Calculated properties

* ordered ScGa0.25Al0.75 [R-3m]: DFT-r2SCAN volume 19 Å³/atom
* Hf1 Ta1 Te4 [C2/m]: r²SCAN+rVV10 elastic constant (C11) 39.7 GPa, elastic constant (C12) 17.2 GPa, elastic constant (C13) 15.9 GPa, elastic constant (C22) 93.9 GPa, elastic constant (C23) 12.0 GPa, elastic constant (C33) 82.3 GPa
* Br6 Eu2 Sn1 [R-3m]: DFT-HSE06 calculated least direct gap 1.71 eV
* TiFe4Ir [F-43m]: DFT-r2SCAN volume 13 Å³/atom
* C20H20CuF6N4P [I-4]: r²SCAN+rVV10 electrons per atom (filled shells, N 2p) 3.2, band centre from the valence band top (filled shells, N 2p) -5.41 eV, electrons per atom (filled shells, H 1s) 0.6, band centre from the valence band top (filled shells, H 1s) -6.81 eV, electrons per atom (filled shells, Cu 3d) 9.6, band centre from the valence band top (filled shells, Cu 3d) -0.68 eV
* Ru3 Si1 Ti2 [Cmmm]: DFT-r2SCAN permittivity at 633 nm (ε1) 25, permittivity at 633 nm (ε2) 27
* Ca1 Co1 N4 Nb2 [Cmcm]: DFT-r2SCAN mean Bader charge (Ca) 1.48 e, mean Bader charge (Co) 0.72 e, mean Bader charge (Nb) 2.16 e, mean Bader charge (N) -1.63 e
* Ca1 Fe1 O12 P3 Sn1 [R3c]: DFT-HSE06 calculated band gap 4.1 eV
* Ag8 Ga6 Mg1 [R-3]: DFT-r2SCAN absorption of a small sphere in water (400 to 700 nm) 11 μm²/μm³, absorption of a small sphere in water (700 to 1350 nm) 2.2 μm²/μm³
* BiPtSbO6 [P-31c]: GW (G0W0@r²SCAN) calculated band gap 3.0 eV
* Cu1 Ga1 Si1 Ti1 [P4/nmm]: DFT-r2SCAN interband ε2 (0.5 eV) 54, interband ε2 (0.75 eV) 46, interband ε2 (1 eV) 29, interband ε2 (1.25 eV) 19, interband ε2 (1.5 eV) 18, interband ε2 (2 eV) 16
* bartelkeite (PbFeGe3O7(OH)2·H2O): r²SCAN+U calculated least direct gap 2.69 eV, calculated band gap with spin-orbit coupling 2.48 eV
* Ag1 Ba2 Ga3 [Fmmm]: DFT-r2SCAN energy of formation -0.5 eV/atom
* As1 Ca3 Pt8 [R3m]: DFT-r2SCAN colour CIELAB (L*) 79, colour CIELAB (a*) -2, colour CIELAB (b*) 1, colour CIELAB (C*) 3
* Co1 Cu1 F6 Sr1 [C2]: r²SCAN+U hole mass (along [10−1]) 17 m_e
* Ca2Ni3B6 [Cmmm]: DFT-r2SCAN resistivity times mean free path along worst axis 25.3 ×10⁻¹⁶ Ω m²
* Cl1 F6 K1 [R-3]: DFT-r2SCAN shear modulus 10.6 GPa, Young's modulus 27.0 GPa, Poisson ratio 0.27, density 2.79 g/cm³, hydrostatic bulk modulus 19.9 GPa, universal anisotropy index 0.88
* C7H7NO5U [P-1]: r²SCAN+rVV10 elastic constant (C24) 3.5 GPa, elastic constant (C25) 0.8 GPa, elastic constant (C26) -0.3 GPa, elastic constant (C34) 1.0 GPa, elastic constant (C35) -3.0 GPa, elastic constant (C36) 1.2 GPa
* Ca1 N6 Ta4 [Cmcm]: DFT-r2SCAN energy of formation -1.3 eV/atom
* Co1 F6 Na2 Tl2 [C2/m]: r²SCAN+U hole mass (at 2° from the normal to the ab plane) 3.4 m_e, hole mass (at 2° from a) 3.8 m_e, hole mass (along b) 4.2 m_e
* Au2 Cs2 Te4 Zr1 [C222]: DFT-HSE06 calculated band gap 1.8 eV
* Mg1 Pd6 Y1 [P4/mmm]: DFT-r2SCAN (remark: metallic, and in good metals electrons carry most of the heat) electronic thermal conductivity by Wiedemann Franz at 300 K 40 W/(m K), bulk over shear modulus 3.21, longitudinal sound speed 4.51 km/s, transverse sound speed 2.12 km/s, mean sound speed 2.38 km/s, Debye temperature 280 K, minimum lattice thermal conductivity 0.76 W/(m K)
* As3 Cl2 Ge1 La6 [C2/m]: r²SCAN+rVV10 electrons per atom (filled shells, Ge 4p) 3.0, band centre from the Fermi level (filled shells, Ge 4p) -1.51 eV, electrons per atom (filled shells, As 4s) 1.4, band centre from the Fermi level (filled shells, As 4s) -10.61 eV, electrons per atom (filled shells, As 4p) 3.7, band centre from the Fermi level (filled shells, As 4p) -2.74 eV
* CaZrNi2As2 [P63/mmc]: DFT-r2SCAN volume 18 Å³/atom
* O13 Pb4 Sb3 Zr1 [R3m]: DFT-r2SCAN interband ε2 (0.5 eV) 0.16, interband ε2 (0.75 eV) 0.00, interband ε2 (1 eV) 0.01, interband ε2 (1.25 eV) 0.34, interband ε2 (1.5 eV) 0.64, interband ε2 (2 eV) 0.57
* Mn2 O7 Rh2 [Fd-3m]: r²SCAN+U plasma frequency 1.90 eV, rms Fermi velocity 1.69 ×10⁵ m/s, resistivity times mean free path 26.2 ×10⁻¹⁶ Ω m², spin polarisation of current 100 %
* spinel Co3Se4 [Fd-3m]: DFT-r2SCAN shear modulus 49.5 GPa, Young's modulus 125 GPa, Poisson ratio 0.27, density 6.58 g/cm³, hydrostatic bulk modulus 89.6 GPa, universal anisotropy index 0.07; vs experiment: density = 6.166 g/cm³ (bornhardtite, calculated from X-ray cell)
* Nb1 O12 P4 [C2/c]: DFT-r2SCAN Neel temperature 1.5 K, mean field temperature 2.8 K, Curie Weiss temperature -1.3 K, magnon bandwidth 2.0 meV, fastest magnon speed 0.94 km/s, slowest magnon speed 0.25 km/s
* C1 O2 Y3 [Immm]: DFT-r2SCAN elastic constant (C44) 88.8 GPa, elastic constant (C55) 111 GPa, elastic constant (C66) 106 GPa
* CaIrO3 [R-3c]: DFT-r2SCAN net moment 0.2 μB/atom; vs experiment: CaIrO3 (Cmcm): saturation moment per atom = 0.008 μB (polycrystal, 5 K, SQUID magnetometry)
* Al5 Co6 Nb1 [Cmmm]: DFT-r2SCAN states at the Fermi level 0.34 per eV per atom
* Na4PbCe3S8 [R-3m]: DFT-r2SCAN states at the Fermi level 0.93 per eV per atom